Calculated properties

We ran PBEsol on Al1 Ga1 Mg1 Se2 Te2 in C2, monoclinic and found that its one-third of the trace of the high-frequency dielectric tensor is 7.425 and its n_avg (long-wavelength limit, mean over directions) is 2.725. When I4 Na2 Pb1 in Cmmm, orthorhombic is calculated with PBEsol, the one-third of the trace of the high-frequency dielectric tensor is 4.425 and the n_avg (long-wavelength limit, mean over directions) is 2.103. When Al1 B2 La1 O6 in R-3, rhombohedral is calculated with PBEsol, the one-third of the trace of the high-frequency dielectric tensor is 3.516 and the n_avg (long-wavelength limit, mean over directions) is 1.875. We ran N12 on Na2 O6 Te1 Ti1 in R-3, rhombohedral and found that its one-third of the trace of the high-frequency dielectric tensor is 5.048, its n_avg (long-wavelength limit, mean over directions) is 2.247 and its linear birefringence (e-ray index minus o-ray index) is 0.017. We ran r2SCAN on YAM (Y4Al2O9) and found that its one-third of the trace of the high-frequency dielectric tensor is 3.431 and its n_avg (long-wavelength limit, mean over directions) is 1.852. In experiments on Y4Al2O9 (phase not stated), the refractive index is 1.76 (sputtered film, visible range). We ran PBEsol on Ge1 O6 W1 Zn1 in P-31c, trigonal and found that its one-third of the trace of the high-frequency dielectric tensor is 6.006, its n_avg (long-wavelength limit, mean over directions) is 2.451 and its linear birefringence (e-ray index minus o-ray index) is -0.044. When Ca3 Se4 Sr1 in Pm-3m, cubic is calculated with PBEsol, the one-third of the trace of the high-frequency dielectric tensor is 5.742, the n_avg (long-wavelength limit, mean over directions) is 2.396 and the linear birefringence (e-ray index minus o-ray index) is 0.000. When Se3 Sr1 in P-421m, tetragonal is calculated with PBEsol (remark: doubtful), the one-third of the trace of the high-frequency dielectric tensor is 10.81 and the n_avg (long-wavelength limit, mean over directions) is 3.289. When γ-Mg2GeO4 is calculated with GAM, the one-third of the trace of the high-frequency dielectric tensor is 3.227, the n_avg (long-wavelength limit, mean over directions) is 1.796 and the linear birefringence (e-ray index minus o-ray index) is 0.000. When it is measured, the refractive index is 1.768 (spinel, at 589 nm). When Ag3 As2 Ca3 P1 in P-62m, hexagonal is calculated with PBEsol (remark: doubtful), the one-third of the trace of the high-frequency dielectric tensor is 24.70 and the n_avg (long-wavelength limit, mean over directions) is 4.970. We ran PBEsol on BaSrTi2O6 in Fm-3m and found that its one-third of the trace of the high-frequency dielectric tensor is 6.561, its n_avg (long-wavelength limit, mean over directions) is 2.561 and its linear birefringence (e-ray index minus o-ray index) is 0.000. Experimentally, Ba0.5Sr0.5TiO3 (alloy, Pm-3m) has an electronic permittivity of 5.72 (298 K, square of refractive index, film deposited at 40% OMR, refractive index squared) and a refractive index of 2.45 (film, at 470 nm, 298 K). We ran PBEsol on Ca1 Cl8 Mg1 Sr2 in Immm, orthorhombic and found that its one-third of the trace of the high-frequency dielectric tensor is 2.809 and its n_avg (long-wavelength limit, mean over directions) is 1.676. When B2 Li2 S3 Se1 in C2, monoclinic is calculated with PBEsol, the one-third of the trace of the high-frequency dielectric tensor is 5.834 and the n_avg (long-wavelength limit, mean over directions) is 2.415. When Cs2BaSrTe2F2 in P4mm is calculated with PBEsol (remark: doubtful), the one-third of the trace of the high-frequency dielectric tensor is 5.095 and the n_avg (long-wavelength limit, mean over directions) is 2.257. When Bi1 Li4 Sb3 Sr4 in I4mm, tetragonal is calculated with PBEsol (remark: doubtful), the one-third of the trace of the high-frequency dielectric tensor is 11.09 and the n_avg (long-wavelength limit, mean over directions) is 3.330. We ran PBEsol on Cl2 Hg1 S2 Sb2 in C2/m, monoclinic (remark: doubtful) and found that its one-third of the trace of the high-frequency dielectric tensor is 9.311 and its n_avg (long-wavelength limit, mean over directions) is 3.051. When Pb4Ti2ZrSnO12 in Fmm2 is calculated with PBEsol, the one-third of the trace of the high-frequency dielectric tensor is 6.538 and the n_avg (long-wavelength limit, mean over directions) is 2.557. When La4 O10 Pb1 Sn1 in P2/m, monoclinic is calculated with PBEsol, the one-third of the trace of the high-frequency dielectric tensor is 5.772 and the n_avg (long-wavelength limit, mean over directions) is 2.403. When Al3AsP2 in Cc is calculated with PBEsol, the one-third of the trace of the high-frequency dielectric tensor is 8.726 and the n_avg (long-wavelength limit, mean over directions) is 2.954. We ran GAM on CsAgPbF6 in P312 and found that its one-third of the trace of the high-frequency dielectric tensor is 2.195 and its n_avg (long-wavelength limit, mean over directions) is 1.481. We ran r2SCAN+D4 on Lu4SO7 in Cm and found that its one-third of the trace of the high-frequency dielectric tensor is 4.495 and its n_avg (long-wavelength limit, mean over directions) is 2.120. When As1 Li3 in Immm, orthorhombic is calculated with r2SCAN, the one-third of the trace of the high-frequency dielectric tensor is 7.458 and the n_avg (long-wavelength limit, mean over directions) is 2.731. In the lab, As1 Li3 (P63/mmc) shows a refractive index of 2.28 (at 589 nm, only one index listed). When Ag3 Na1 Se4 Zr1 in P-43m, cubic is calculated with GAM, the one-third of the trace of the high-frequency dielectric tensor is 5.060, the n_avg (long-wavelength limit, mean over directions) is 2.249 and the linear birefringence (e-ray index minus o-ray index) is 0.000. When Al1 Ga1 N4 Zn3 in Cc, monoclinic is calculated with r2SCAN+D3(BJ), the one-third of the trace of the high-frequency dielectric tensor is 5.190 and the n_avg (long-wavelength limit, mean over directions) is 2.278. We ran PBEsol on Al1 Ga2 P3 Si3 in Cm, monoclinic and found that its one-third of the trace of the high-frequency dielectric tensor is 11.29 and its n_avg (long-wavelength limit, mean over directions) is 3.360. When Br1 Sb1 Sr2 in I41/amd, tetragonal is calculated with SOGGA (remark: doubtful), the one-third of the trace of the high-frequency dielectric tensor is 7.863 and the n_avg (long-wavelength limit, mean over directions) is 2.804. We ran HLE16 on N1 O3 Sc3 in P21/m, monoclinic and found that its one-third of the trace of the high-frequency dielectric tensor is 5.814 and its n_avg (long-wavelength limit, mean over directions) is 2.411. We ran PBEsol on Cu2 Mg1 S2 Si1 Te2 in Fmm2, orthorhombic (remark: doubtful) and found that its one-third of the trace of the high-frequency dielectric tensor is 9.114 and its n_avg (long-wavelength limit, mean over directions) is 3.019. When Cs2K2Mg4SbAs3 in I4mm is calculated with PBEsol (remark: doubtful), the one-third of the trace of the high-frequency dielectric tensor is 7.387 and the n_avg (long-wavelength limit, mean over directions) is 2.718. We ran PBEsol on scheelite LiLuF4 and found that its one-third of the trace of the high-frequency dielectric tensor is 2.395, its n_avg (long-wavelength limit, mean over directions) is 1.548 and its linear birefringence (e-ray index minus o-ray index) is 0.032. In the lab, it shows a refractive index of 1.468 (scheelite, at 632.8 nm, in the basal plane, 300 K). When Po1 S3 Sr4 in Pm-3m, cubic is calculated with PBEsol, the one-third of the trace of the high-frequency dielectric tensor is 5.427, the n_avg (long-wavelength limit, mean over directions) is 2.330 and the linear birefringence (e-ray index minus o-ray index) is 0.000. When calcite-type ScBO3 is calculated with r2SCAN, the one-third of the trace of the high-frequency dielectric tensor is 3.626, the n_avg (long-wavelength limit, mean over directions) is 1.904 and the linear birefringence (e-ray index minus o-ray index) is -0.083. When it is measured, the refractive index is 1.872 (at 589 nm, greatest principal value, handbook value in mineralogists' notation).